First-principles data

As measured, unstrained MgTiO3 (R-3) has a band gap of 3.7 eV (298 K). DFT-PBEsol predicts that MgTiO3 (space group C2/m) (+4.5% biaxial strain in the (001) plane) has a calculated minimum vertical band gap of 2.945 eV.
Experiment gives CuAgS (Cmcm) a volume of 18.00 Å³/atom (diffraction). DFT-r2SCAN predicts that CuAgS (space group Cmcm) has a volume per atom of 18 Å^3/atom.